Simulation summary

TaP [I41md], -0.8% uniaxial strain along [100] | PET-OMAD-S (machine-learned potential) | volume 15.4 Å³ per atom
cubic perovskite PbTiO3, optimized from Pm-3m input geometry | GGA-PBE | volume 12.4 Å³ per atom [lab value: PbTiO3 (P4mm): volume = 12.66 Å³/atom (90 K, diffraction)]
AlBP2 [No. 187] | vdW-DF-C09 (remark: doubtful: it relaxed to a cell whose proportions differ from the given one's by over 8%) | volume 20.3 Å³ per atom
Tl2Te5 [I4/m] | GGA-PBE | formation energy -0.04 eV per atom
Hf3Al3C5 [No. 194], +2% equibiaxial strain in (0001), other strain components zero | r²SCAN | mean distance to the nearest neighbour 2.153 Å | shortest distance from C to its first shell of neighbours 1.954 Å | longest distance from C to its first shell of neighbours 2.382 Å
ordered CuIn0.75Ga0.25O2 [No. 10], +3% strain applied along the [100] axis | GGA-PBEsol | longest distance from Ga to its first shell of neighbours 2.059 Å | mean transverse strain -0.750 %
ScGa3N4 [P-6m2], at 1.5 GPa | GFN1-xTB (tight binding) (remark: doubtful: it relaxed to a cell whose proportions differ from the given one's by over 8%) | volume 11.6 Å³ per atom
Cd3HgS2Se2 [Pmm2], +0.75% biaxial strain in the (100) plane | B3LYP | calculated band gap 1.47 eV
TlI, atomically thin sheet, +1% in-plane biaxial strain | GGA-PBEsol | mean electron effective mass 0.24 electron masses
ordered GeS0.25Se0.5Te0.25 [No. 6], +3.6% strain applied along the [100] axis | PBE0@PBE | calculated band gap 1.78 eV
ordered HgS0.25Te0.75 [No. 25] | SevenNet-l3i5 (machine-learned potential) | volume 34.2 Å³ per atom
CaZrCo4Si4 [No. 12] | PET-OMat-S (machine-learned potential) | formation energy -0.70 eV per atom
TiRuO4 [P-421m], +1% uniaxial strain along [001], other dimensions held | SevenNet-0 (machine-learned potential) | lowest optical phonon at the zone centre (negative if imaginary) 92.82 cm⁻¹
Pb2TiZrO6 [P4/mmm] | DFT-LDA | calculated smallest direct gap 1.499 eV
LiYS2 [No. 166] | GGA-PBEsol | elastic constant C33 77.51 GPa | elastic constant C44 24.65 GPa | Poisson's ratio (Hill average) 0.241 | longitudinal speed of sound in a polycrystal 5.333 km/s | transverse speed of sound in a polycrystal 3.114 km/s | elastic Debye temperature 381.3 K
BAl2As2Sb [No. 44] | vdW-DF-cx (remark: doubtful: it includes the strain energy of another functional's geometry) | formation energy -0.11 eV per atom
SnPtS4 [No. 156], -1.6% strain applied along the [11-20] axis | PET-OMat-S+D3(BJ) (machine-learned potential) | energy relative to the unstrained cell 2.304 meV/atom | uniaxial stress, positive in tension -2.257 GPa
Co3PdGeSi3 [R3], -2.4% uniaxial strain along [0001] | GGA-PBE | lattice constant a 6.497 Å | lattice constant c 7.894 Å | density 7.596 g/cm³ | mean distance to the nearest neighbour 2.358 Å | shortest distance from Si to its first shell of neighbours 2.338 Å | longest distance from Si to its first shell of neighbours 2.980 Å
C14 HfAl2 [No. 194], biaxially strained by +0.8% in the (0001) plane | r2SCAN+rVV10 | density of states within about 0.4 eV of the Fermi level 0.323 states/eV per atom
Hf2Nb2TaC5 [No. 160] | SevenNet-l3i5 (machine-learned potential) | lowest optical phonon at the zone centre (negative if imaginary) 71.88 cm⁻¹
ordered Sn0.5Si0.5O2 [No. 14] | HSE06@PBE | calculated band gap 3.98 eV
Co2PtNi2 [No. 166], biaxially strained by -0.8% in the (0001) plane | GGA-PBE | net magnetic moment 1.03 μB per atom
LiZr2S4 [C2/m], -3.6% biaxial strain in the (100) plane, other dimensions held | r²SCAN | mean distance to the nearest neighbour 2.537 Å | shortest distance from S to its first shell of neighbours 2.529 Å | longest distance from S to its first shell of neighbours 2.581 Å
CoAl3 [No. 221], +2.4% strain applied along the [111] axis | GGA-PBEsol | volume 13.5 Å³ per atom